SrLaGaO4 [I4mm], +0.5% biaxial strain in the (110) plane / HSE06@PBE / calculated E_gap: 5.24 eV
Li2CdZnP2 [R3m], +2% biaxial strain in the (0001) plane / GW (G0W0@PBE) / calculated E_gap: 1.44 eV
Bi2Te3 [R-3m] / HSE06@PBE / calculated E_gap: 0.51 eV; vs observed: band gap 0.15 eV (rhombohedral tetradymite, spectroscopy)
MnNiP2S6 [C2], -1.2% biaxial strain in the (001) plane / vdW-DF-C09 / calculated E_gap: 0.21 eV
rhombohedral ZrSn3S8 [R-3m] / PW91 / calculated E_gap: 0.52 eV
RuS2 [Pa-3], on the lattice of RuSe2 / DFT-PBEsol / calculated E_gap: 0.48 eV; vs observed: unstrained RuS2 (pyrite, Pa-3): band gap 1.3 eV (indirect, approximate, optical absorption)
tetragonal LuTaO4 [P-4m2], at 9 GPa / PBE0@PBE / calculated E_gap: 5.20 eV
orthorhombic ScCuOSe [Pmm2], on the lattice of ScCuOTe / DFT-r2SCAN / calculated E_gap: 0.43 eV
rhombohedral In3GaS6 [R3], -0.75% uniaxial strain along [11-20] / DFT (LDA) / calculated E_gap: 0.00 eV
In2GaPSb2 [I-4m2], -2% uniaxial strain along [001] / revTPSS / calculated E_gap: 0.00 eV
monoclinic Cu2SnS3 [Cm], Imm2 order / DFT-PBEsol / calculated E_gap: 0.00 eV
Al3P2As [P3m1], -0.5% uniaxial strain along [0001] / HSE06@PBE / calculated E_gap: 2.05 eV
triclinic MgTiS3 [P1], +1.5% shear strain between [100] and [010] / DFT-r2SCAN (remark: doubtful: the differences between the cells may be largely numerical noise or rounding) / calculated E_gap: 0.36 eV
Al4P2AsSb [P-42m] / PBE+SOC / calculated E_gap: 0.45 eV
rhombohedral HgCdC2O6 [R-3], +1.5% biaxial strain in the (0001) plane / DFT-PBE / calculated E_gap: 1.37 eV
orthorhombic CuSbS2 [Pnma], +1% uniaxial strain along [001], other dimensions held / DFT-PBEsol / calculated E_gap: 0.67 eV; vs observed: unstrained CuSbS2 (Pnma): band gap 1.4 eV (powder, diffuse reflectance)